Computed values

PET-MAD-S 1.6 (machine-learned potential) gives KTlAu2I4 (I222) (-2.4% biaxial strain in the (010) plane) a volume of 37.9 Å³/atom.
r2SCAN meta-GGA gives CoNi5O8 (F-43m) a volume of 9.7 Å³/atom.
DFT (PBEsol) gives BiTiF6 (R-3) (+1.5% uniaxial strain along [0001]) a volume of 16.3 Å³/atom.
SevenNet-l3i5 (machine-learned potential) predicts that Ta2RuCo (P4/mmm) (at 4 GPa) has a volume of 14.9 Å³/atom.
r2SCAN meta-GGA gives Ru4Cu3Al3 (Cm) (-0.8% biaxial strain in the (001) plane) a volume of 13.0 Å³/atom.
DFT (PBEsol) predicts that BaGeS2O8 (R-3m) has a volume of 12.8 Å³/atom.
MACE-MPA-0 (machine-learned potential) predicts that Cs5AuAs2 (R-3m) has a volume of 41.1 Å³/atom.
r2SCAN meta-GGA gives Hg3Zn3Se4Te2 (P3m1) a volume of 28.0 Å³/atom.
DFT (PBEsol) predicts that TaTiNb4Ge4 (P4/m) (+2.25% biaxial strain in the (110) plane) has a volume of 16.7 Å³/atom.
DFT (PBEsol) predicts that dhcp Pd has a volume of 14.6 Å³/atom. As measured, Pd (Fm-3m) has a volume of 14.75 Å³/atom (diffraction).
GFN1-xTB (tight binding) predicts that Pb7Se3Te4 (R-3m) (R-3m order with 43% unlike pairs) has a volume of 28.2 Å³/atom.
r2SCAN meta-GGA predicts that TlPbI3 (Pnma) has a volume of 41.8 Å³/atom. When TlPbI3 (Cmcm) is measured, the volume is 40.81 Å³/atom (diffraction).
rVV10 gives Sn2H2Cl4 (P2_1/c) (at 1 GPa) a volume of 22.8 Å³/atom.
r2SCAN+rVV10 gives TiVCSi (P-3m1) (-0.8% uniaxial strain along [0001]) a volume of 11.9 Å³/atom.
r2SCAN meta-GGA predicts that RhCo3Ni2Ga6 (I4/mmm) (-3% biaxial strain in the (110) plane) has a volume of 12.0 Å³/atom.
PET-OMat-S (machine-learned potential) predicts that TaHf7N4 (P3m1) has a volume of 15.3 Å³/atom.